{"compound": "Ni2TeSe", "space_group": "P-6m2", "method": "r²SCAN", "largest atomic magnetic moment [μ_B]": 0.91, "saturation magnetization [T]": 0.00, "unsigned degree of spin polarisation at EF [%]": 0.0, "energy advantage of parallel spin alignment over the best alternative arrangement [meV per magnetic atom]": -58}
{"compound": "ReMgBa2O6", "space_group": "Fm-3m", "method": "r²SCAN", "largest atomic magnetic moment [μ_B]": 0.46, "saturation magnetization [T]": 0.09, "energy advantage of parallel spin alignment over the best alternative arrangement [meV per magnetic atom]": 11, "experimental value": "saturation moment per atom 0.0307 μB (2 K, magnetometry at 7 T along the easy [110] axis)"}
{"compound": "TiCrLiO4", "space_group": "Pmc21", "method": "r2SCAN+U", "largest atomic magnetic moment [μ_B]": 2.41, "saturation magnetization [T]": 0.00, "energy advantage of parallel spin alignment over the best alternative arrangement [meV per magnetic atom]": -8}
{"compound": "Tl2Yb3Gd3N", "space_group": "R3m", "method": "r²SCAN", "largest atomic magnetic moment [μ_B]": 7.07, "saturation magnetization [T]": 0.00, "unsigned degree of spin polarisation at EF [%]": 0.0, "energy advantage of parallel spin alignment over the best alternative arrangement [meV per magnetic atom]": -29}
{"compound": "YbSbO4", "space_group": "P2/c", "method": "r²SCAN", "largest atomic magnetic moment [μ_B]": 0.93, "saturation magnetization [T]": 0.00, "energy advantage of parallel spin alignment over the best alternative arrangement [meV per magnetic atom]": -1}
{"compound": "BiRuTcO6", "space_group": "P312", "method": "r²SCAN", "largest atomic magnetic moment [μ_B]": 1.48, "saturation magnetization [T]": 0.00}
{"compound": "BaMn2As2", "space_group": "I4/mmm", "method": "r²SCAN", "largest atomic magnetic moment [μ_B]": 3.94, "saturation magnetization [T]": 0.00, "energy advantage of parallel spin alignment over the best alternative arrangement [meV per magnetic atom]": -441, "experimental value": "ordered moment 3.88 μB (tetragonal ThCr2Si2-type, for Mn, 10 K, neutron powder diffraction)"}
{"compound": "Mn3NiLi2O8", "space_group": "R-3m", "method": "GGA-PBE", "largest atomic magnetic moment [μ_B]": 2.41, "saturation magnetization [T]": 0.59, "unsigned degree of spin polarisation at EF [%]": 100, "energy advantage of parallel spin alignment over the best alternative arrangement [meV per magnetic atom]": -72, "experimental value": "LiNi0.5Mn1.5O4 (alloy, spinel): saturation moment per atom 0.469 μB (4.2 K); LiNi0.5Mn1.5O4 (cation-ordered cubic spinel, P4332): ordered moment 2.8 μB (for Mn, 5 K, neutron powder diffraction)"}